monoclinic Zn6Te5S (Cm, #8) (+1% biaxial strain in the (001) plane) was studied in r2SCAN+D3(BJ), where its calculated band gap equals 1.10 eV.

Ti2Ta2Mo (P-1) was studied in HSE06, where its atomic volume equals 17.1 Å^3/atom.

Within rSCAN, cubic LiTiRhPb (F-43m, #216) (remark: doubtful) is found to have an electron effective mass m* of 7.09 mₑ.

Within PET-OMat-S (machine-learned potential), cubic MgPdTe (F-43m, #216) is found to have a wavenumber of the lowest-lying optical phonon at the Brillouin zone centre (negative if imaginary) of 102.8 cm^-1.

Within vdW-DF2, rhombohedral MgAcGeBr (R-3m, #166) is found to have a wavenumber of the lowest-lying optical phonon at the Brillouin zone centre (negative if imaginary) of 31.70 cm^-1.

Within optB86b-vdW, monoclinic In5N2PSbAs (Cm, #8) (remark: doubtful: it includes the strain energy of another functional's geometry) is found to have a formation energy of 0.06 eV atom⁻¹.

Within HSE06, tetragonal YPt3B (P4mm, #99) is found to have a formation energy of -1.08 eV atom⁻¹.

Within DD-RSH-CAM, trigonal ordered Cd0.5Hg0.25Zn0.25Te (P3m1, #156) is found to have a calculated band gap of 1.24 eV.

γ′-GaSe (R-3m) (-4.5% biaxial strain in the (0001) plane) was studied in rev-vdW-DF2, where its calculated smallest direct gap equals 1.606 eV. Experiment gives unstrained GaSe (2H epsilon layered hexagonal, P-6m2) a smallest direct gap of 2.02 eV (300 K, optical absorption).

Within PBEsol, LaScS2 (R-3m) (on the lattice of LaYS2) (remark: without LO-TO splitting) is found to have a highest Γ-point phonon frequency of 260 cm^-1.

WMo4C5 (P-6m2) was studied in MACE-MPA-0 (machine-learned potential), where its wavenumber of the lowest-lying optical phonon at the Brillouin zone centre (negative if imaginary) equals 75.22 cm^-1.

Within PET-OMat-S (machine-learned potential), Pb3Sn2SeTe4 (R-3m) (+1.6% biaxial strain in the (11-20) plane) (remark: without LO-TO splitting) is found to have a highest Γ-point phonon frequency of 135 cm^-1.

Within HSE06, monoclinic Cd3Zn3S2Te4 (Cm, #8) (+1% biaxial strain in the (001) plane) is found to have a longest S–neighbour distance in the first coordination sphere of 2.674 angstrom and an ε_⊥ (normal to the (001) plane) of -0.655 %.

Within PBEsol, trigonal Ga3Al3P2Sb4 (P3m1, #156) (on the lattice of Ga3Al3As2Sb4) is found to have a wavenumber of the lowest-lying optical phonon at the Brillouin zone centre (negative if imaginary) of 32.82 cm^-1.

trigonal BaMgO2 (P3_121, #152) was studied in HSE06, where its formation energy equals -2.63 eV atom⁻¹.

tetragonal TaAgCo2 (P4/mmm, #123) was studied in r2SCAN, where its formation energy equals 0.17 eV atom⁻¹.

Within HSE06+BSE, cubic Ca4H3F5 (P-43m, #215) is found to have a ground-state direct-exciton binding energy of 1.842 eV, an energy of the lowest optically active exciton of 5.000 eV and a refractive index at 589 nm including excitonic effects of 1.760.

tetragonal AlN (P4_2/mnm, #136) (+1.5% uniaxial strain along [110]) was studied in MEAM (force field), where its strain energy equals 1.239 meV atom⁻¹ and its uniaxial stress (tension positive) equals 2.465 GPa.

Within LDA, Ga2Al2N3As (P3m1) (at 5 GPa) is found to have an atomic volume of 12.5 Å^3/atom.

Within r2SCAN, triclinic ordered BaSrTiSe3.5S0.5 (P1, #1) is found to have a formation energy of -1.96 eV atom⁻¹.

Within r2SCAN, BaYPd2Al4 (Amm2) is found to have a D(E) averaged from about 0.2 eV below to about 0.2 eV above E_F of 0.515 states/eV per atom.

ZnO (-2.4% biaxial strain in the (10-10) plane) was studied in DD-r2SCANH, where its calculated band gap equals 3.35 eV. In the lab, unstrained ZnO (wurtzite, P63mc) shows a band gap of 3.2 eV.

Within PET-OMat-S (machine-learned potential), orthorhombic FeIn (Cmmm, #65) is found to have an atomic volume of 18.4 Å^3/atom.

Within rev-vdW-DF2, SrMnSn (P4/nmm) is found to have a magnetization M of 0.00 μB per atom.